{"compound": "LaScTa2O8", "space_group": "I-4, No. 82", "method": "SevenNet-l3i5 (machine-learned potential)", "average volume per atom [Å³ per atom]": 13}
{"compound": "TiCuNiAl", "space_group": "P4mm, No. 99", "method": "DFT-PBE", "average volume per atom [Å³ per atom]": 13}
{"compound": "PbCl2", "space_group": "Fm-3m", "method": "SevenNet-l3i5 (machine-learned potential)", "average volume per atom [Å³ per atom]": 30, "measured": "PbCl2 (Pnma): volume = 25.91 Å³/atom (diffraction)"}
{"compound": "TaNbSi2C4", "space_group": "P3m1, No. 156", "system": "(1,1) superlattice", "method": "PET-OMAD-S (machine-learned potential)", "average volume per atom [Å³ per atom]": 12}